First-principles data

## alpha-PbF2 (Pnma)
DFT-PBEsol results
atomic volume: 15.7 Å3/atom
experimental value: volume 15.91 Å³/atom (diffraction)

## hexagonal close-packed osmium
DFT-PBEsol results
atomic volume: 13.9 Å3/atom
experimental value: volume 13.99 Å³/atom (diffraction)

## cubic barium zirconium oxide
MACE-MPA-0 (machine-learned potential) results
atomic volume: 15.4 Å3/atom
experimental value: volume 14.73 Å³/atom (diffraction)

## cubic BeOs2Si (Fm-3m)
MACE-MPA-0 (machine-learned potential) results
atomic volume: 11.8 Å3/atom

## tetragonal chromium(III) tantalate (CrTaO4) (I41md)
DFT-PBEsol results
atomic volume: 10.7 Å3/atom

## monoclinic lanthanum scandium oxide (LaScO3) (C2/m)
DFT (r2SCAN) results
atomic volume: 14.6 Å3/atom
experimental value: LaScO3 (Pnma): volume 13.31 Å³/atom (diffraction)

## triclinic AlInGaAs3 (P1)
PET-OMat-S+D3(BJ) (machine-learned potential) results
atomic volume: 24.6 Å3/atom

## trigonal LiCuInGaO4 (P3m1)
DFT-PBE results
atomic volume: 12.7 Å3/atom

## orthorhombic CuSn4 (Ccce)
DFT-PBEsol results
atomic volume: 23.3 Å3/atom

## zinc monoselenide (ZnSe)
DFT-PBE results
atomic volume: 24.3 Å3/atom
experimental value: volume 22.76 Å³/atom (diffraction)

## tetragonal ordered BaTi0.5Zr0.5O3 (P4/mmm)
rigid-ion Morse (force field) results
atomic volume: 13.8 Å3/atom

## monoclinic SnBiSbTe4 (P2)
DFT-PBE results
atomic volume: 35.9 Å3/atom

## 1T-FeCl2 (P-3m1)
DFT (LDA) results
atomic volume: 18.7 Å3/atom
experimental value: FeCl2 (R-3m): volume 21.91 Å³/atom (diffraction)

## monoclinic ordered Ga0.75Al0.25N (Cm)
GFN1-xTB (tight binding) results
atomic volume: 12.8 Å3/atom

## orthorhombic ordered Cs0.5Rb0.5O (Imm2)
SevenNet-0 (machine-learned potential) results
atomic volume: 25.9 Å3/atom

## beta-gallium mononitride
Tersoff (force field) results
atomic volume: 11.4 Å3/atom
experimental value: GaN (P63mc): volume 11.52 Å³/atom (diffraction)

## monoclinic ordered Al0.25In0.25Ga0.5Sb (Pm)
DFT-PBEsol results
atomic volume: 30.2 Å3/atom

## SrCu2O3 (Cmmm)
CHGNet 0.3.0 (machine-learned potential) results
atomic volume: 13.5 Å3/atom

## cubic strontium titanium trioxide (Pm-3m)
SCAN results
atomic volume: 11.9 Å3/atom
experimental value: volume 11.91 Å³/atom (diffraction)

## thorium brannerite (ThTi2O6)
MACE-MPA-0 (machine-learned potential) results
atomic volume: 13.2 Å3/atom
experimental value: volume 12.86 Å³/atom (diffraction)

## cubic tritin tetranitride (Sn3N4) (I-43d)
MACE-MPA-0 (machine-learned potential) results
atomic volume: 15.5 Å3/atom

## InScTe3 (Cm)
SevenNet-l3i5+D3(BJ) (machine-learned potential) results
atomic volume: 29.4 Å3/atom

## rhombohedral ScTaC2 (R-3m)
DFT-PBEsol results
atomic volume: 11.5 Å3/atom

## tetragonal ZrSnO4 (I41/a)
rigid-ion Morse (force field) results
atomic volume: 11.3 Å3/atom

## trigonal Al3As2Sb (P3m1)
DFT-PBEsol results
atomic volume: 25.0 Å3/atom

## NbVN2 (P3m1)
PET-MAD-S 1.6 (machine-learned potential) results
atomic volume: 11.8 Å3/atom

## orthorhombic Na2SrCdSb2 (Pmc21)
DFT (r2SCAN) results
atomic volume: 29.6 Å3/atom

## hexagonal YNiAl (P-62m)
DFT-PBE results
atomic volume: 18.3 Å3/atom

## orthorhombic Ga2AlNP2 (Imm2)
PET-OMat-S (machine-learned potential) results
atomic volume: 17.1 Å3/atom

## tetragonal iron trigallide (FeGa3) (P42/mnm)
PET-OMat-S (machine-learned potential) results
atomic volume: 16.1 Å3/atom
experimental value: volume 16.12 Å³/atom (diffraction)

## tetragonal TaNS (P4/nmm)
PET-OMat-S (machine-learned potential) results
atomic volume: 12.9 Å3/atom

## zinc telluride (ZnTe)
SevenNet-l3i5 (machine-learned potential) results
atomic volume: 29.6 Å3/atom
experimental value: volume 28.22 Å³/atom (diffraction)